Calculated properties

1. CuAu-ordered AlGaN₂ [P-4m2, No. 115], 1 + 1 superlattice: GGA-PBE volume 11 Å³ per atom
2. Ni2In-type MnNiSi: PET-OMat-S (machine-learned potential) volume 11 Å³ per atom
3. PdPtGeSi [Pm, No. 6], 2 + 2 superlattice: r²SCAN volume 16 Å³ per atom
4. Nb₂NO [R-3m, No. 166]: GGA-PBEsol volume 11 Å³ per atom
5. Pb2Sn2S2TeSe [Pmm2], 1 + 1 superlattice: MACE-MPA-0 (machine-learned potential) volume 30 Å³ per atom
6. Al [Fm-3m, No. 225]: EAM (force field) volume 17 Å³ per atom [experimental value: volume = 16.60 Å³/atom (diffraction)]
7. Mn₂Al₂SiGe [P4/nmm, No. 129], 2 + 2 superlattice: GGA-PBEsol volume 14 Å³ per atom
8. Fe₂CoAu [Pmmm, No. 47]: EAM (force field) (remark: doubtful: it relaxed to a cell whose proportions differ from the given one's by over 8%) volume 13 Å³ per atom
9. CoPdNi2Ge2Si2 [Pmm2], 2 + 2 superlattice: SevenNet-0 (machine-learned potential) (remark: doubtful: it relaxed to a cell whose proportions differ from the given one's by over 8%) volume 13 Å³ per atom
10. Mg₄SiGe [P4/nmm, No. 129], 2 + 2 superlattice: GGA-PBEsol volume 21 Å³ per atom
11. SiGe [Pmma, No. 51], 4 + 4 superlattice: Tersoff (force field) volume 21 Å³ per atom
12. Ga₄P₂AsSb [I-4, No. 82]: PET-OMat-S (machine-learned potential) volume 24 Å³ per atom
13. MnFeCoNi [Pmmn], 1 + 1 superlattice: GGA-PBE volume 12 Å³ per atom
14. Sc₂TaNbO₈ [Cmmm, No. 65], 2 + 2 superlattice: SevenNet-l3i5+D3(BJ) (machine-learned potential) volume 12 Å³ per atom
15. GdScO3 [P3m1], 1 + 1 superlattice: rigid-ion Morse (force field) (remark: doubtful: it relaxed to a cell whose proportions differ from the given one's by over 8%) volume 14 Å³ per atom [experimental value: GdScO3 (Pnma): volume = 12.47 Å³/atom (diffraction)]
16. MgZnCd₂O₄ [P-4m2, No. 115], 1 + 1 superlattice: SevenNet-0 (machine-learned potential) volume 15 Å³ per atom
17. Cd₂SSe [P3m1, No. 156]: MACE-MPA-0 (machine-learned potential) volume 28 Å³ per atom
18. Th₂SiGeTe₂ [P4/mmm, No. 123], 1 + 1 superlattice: r²SCAN volume 27 Å³ per atom
19. CdZnTe2 [P3m1]: Stillinger-Weber (force field) volume 31 Å³ per atom
20. HfZrS₄ [P-3m1, No. 164], 2 + 2 superlattice: PET-OMat-S+D3(BJ) (machine-learned potential) volume 22 Å³ per atom
21. Fe₂CoPt [Pmmm, No. 47]: SevenNet-l3i5 (machine-learned potential) volume 12 Å³ per atom
22. Bi2ScAlO6 [R3m], 1 + 1 superlattice: MACE-MPA-0+D3(BJ) (machine-learned potential) volume 13 Å³ per atom
23. In₂NaLiO₂ [P4/mmm, No. 123], 2 + 2 superlattice: MACE-MPA-0 (machine-learned potential) volume 15 Å³ per atom
24. NiIr [Pmmn, No. 59], 2 + 2 superlattice: GGA-PBE volume 13 Å³ per atom
25. InGa₂AlO₆ [R3, No. 146]: DFT-LDA volume 10 Å³ per atom
26. AgYF₄ [R-3m, No. 166]: SevenNet-l3i5+D3(BJ) (machine-learned potential) volume 15 Å³ per atom
27. ZnCdO₂ [P4/mmm, No. 123]: SevenNet-0 (machine-learned potential) volume 12 Å³ per atom
28. Li₂AgBi [F-43m, No. 216]: GGA-PBE volume 20 Å³ per atom [experimental value: volume = 19.10 Å³/atom (diffraction)]
29. Zr₂CN [P4/nmm, No. 129]: MACE-MPA-0 (machine-learned potential) volume 13 Å³ per atom
30. Sn₂SeS [P2₁/c, No. 14], 2 + 2 superlattice: DFT-LDA volume 25 Å³ per atom
31. Pb₂HfZrO₆ [P4mm, No. 99], 2 + 2 superlattice: GGA-PBEsol volume 14 Å³ per atom
32. Sr₆SnGeO₂ [P4/mmm, No. 123], 1 + 1 superlattice: PBE+D3 volume 27 Å³ per atom